Computed values

formula & symmetry & system & measured & theory & volume [Å³ per atom] \\
\hline
NbAs2 & C2/m & +1% biaxial strain in the (001) plane & unstrained NbAs2 (C2/m): volume 18.01 Å³/atom (295 K, diffraction) & r2SCANh+SOC & 18.3 \\
beta-lithium nitride & - & - & Li3N (P6/mmm): volume 11.36 Å³/atom (diffraction) & SevenNet-l3i5 (machine-learned potential) & 8.7 \\
iron palladium (FePd) & I4$_{1}$/amd & +0.5% biaxial strain in the (001) plane & - & DFT-LDA & 12.8 \\
TiNiCuAl & P-6m2 & - & - & SevenNet-l3i5 (machine-learned potential) & 13.8 \\
Ca$_{4}$SeSF$_{4}$ & C2/m & - & - & r2SCAN meta-GGA & 17.8 \\
MgCdV2O7 & C2 & - & - & r2SCAN meta-GGA & 13.0 \\
Ge$_{2}$N$_{2}$O & I4/mmm & - & Ge2N2O (Cmc21): volume 13.68 Å³/atom (diffraction) & GGA-PBEsol & 13.3 \\
HfTaPdSi$_{2}$ & Cm & - & - & HSE06 hybrid DFT & 15.7 \\
MoVN$_{2}$ & P-6 & - & - & PET-MAD-S 1.6 (machine-learned potential) & 9.3 \\
zinc germanium nitride (ZnGeN$_{2}$) & I-42d & -1% biaxial strain in the (001) plane & unstrained ZnGeN2 (Pna21): volume 11.40 Å³/atom (diffraction) & GGA-PBEsol & 11.2 \\
TiMo$_{2}$TaSi$_{4}$ & Pmm2 & +3% uniaxial strain along [010] & - & MS1 & 14.9 \\
ordered Cs$_{0.25}$Rb$_{0.5}$K$_{0.25}$H & P4/mmm & - & - & r2SCAN+D3(BJ) & 27.0 \\